With r²SCAN, we obtain for the (112) surface of BaPd2As2 in P4/mmm a surface formation energy of 0.75 J/m^2. Calculations on Li2CdSnTe4 in I-4 with r²SCAN yield a κL along the highest-κ direction at 300 K (r2SCAN, BTE) of 3.47 W/(m·K) and a lattice thermal conductivity enhancement on isotopic purification at 300 K (r2SCAN) of 1.4 %. Calculations on CaMg₂N₂ in P-3m1 with evGW0 from r2SCAN yield a minimum direct band gap (evGW0) of 3.92 eV. When it is measured, the band gap is 3.2 eV (trigonal P-3m1, powder, 300 K, diffuse reflectance). With r²SCAN, we obtain for a (001)-oriented surface of Li₂HfS₃ in C2/m a surface formation energy of 0.45 J/m^2. With r2SCAN+rVV10, we obtain for AgAlSnSe4 in I-4 a κL along the highest-κ direction at 300 K (r2SCAN, BTE) of 2.10 W/(m·K). Calculations on scheelite SrWO₄ in I4₁/a with r2SCAN with the gap of HSE06, with independent particles yield a highest principal refractive index n_max (λ → ∞) of 1.90 and a single-oscillator energy E0 of 10.1 eV. With r²SCAN, we obtain for a (211)-oriented surface of A15 Nb₃Ge a surface formation energy of 1.99 J/m^2. With HSEsol, we obtain for Ge₂Te₃ in R-3c a calculated band gap of 0.39 eV. Calculations on Na₂CuO₂ in Immm with r²SCAN yield a rigidity modulus of 26 GPa and a Young's modulus (Y) of 70 GPa. Calculations on Ca₄MnO₅ in C2/m with r²SCAN yield a formation enthalpy of -2.93 eV atom⁻¹. With phonons alone in r2SCAN, at 300 K, we obtain for YZr₃N₄ in Pm-3m a mean free path of conduction electrons at 300 K with the r2SCAN meta-GGA of 5.4 nm. Calculations on LiNi₄Zn₈ in I4/mmm with r2SCAN, Reuss's bound at 300 K yield a BR (300 K, r2SCAN) of 99.9 GPa. With r²SCAN, we obtain for Y₁₂Ni₆In in Im-3 a mean atomic volume of 24.3 Å³ per atom. With r2SCAN, from the Fermi surface, we obtain for Sr₃Ge₂N₂ in P2₁/m a ⟨ωp⟩ of 2.29 eV. With r²SCAN, we obtain for a (013)-oriented surface of Pd₂Al in Pnma a surface formation energy of 1.62 J/m^2. With r²SCAN, we obtain for Li₂BaGeSe₄ in I-42m a mean atomic volume of 25.9 Å³ per atom. Calculations on BaCu₂SiS₄ in I222 with r2SCAN+rVV10 yield a magnetic moment per atom of 0.00 μ_B/atom. Calculations on PuSbTe in P4/nmm with r²SCAN yield a mean atomic volume of 29.2 Å³ per atom. Calculations on La₄GaTe₃ in P2/c with r²SCAN yield a mean atomic volume of 34.0 Å³ per atom. Calculations on fluorite-type CoSi₂ in Fm-3m with PBEsol yield a formation enthalpy of -0.58 eV atom⁻¹. Measurements on it find a formation enthalpy of -24.6 kcal/mol (298 K). Calculations on Bi3AsSe2 in C2/c (wavelength: 555, thickness: 200) with PBEsol yield a lowest plasma energy Ep over electric-field directions of 5.30 eV, a second-highest principal plasma energy divided by the highest of 0.70, a power reflection coefficient at 555 nm of 80 %, a plasmonic quality factor −ε1/ε2 at 555 nm of 1.24, a L* of 91.7 and a redness (a*) of 0.00. Calculations on Ti₃Ge₂ in P4/mbm with r²SCAN yield a mean atomic volume of 16.0 Å³ per atom. Calculations on ordered InAs₀.₂₅P₀.₇₅ in I-42m (temperature: 300) with r2SCAN+rVV10 yield a c-axis phonon thermal conductivity κph at T = 300 K (Boltzmann transport equation, r²SCAN meta-GGA) of 39.28 W/(m·K) and an increase in lattice thermal conductivity on isotopic purification at 300 K (dispersion-corrected r2SCAN) of 0.41 %. Calculations on AgZn2GaS4 in I-4 with HSE06 yield a calculated band gap of 2.49 eV.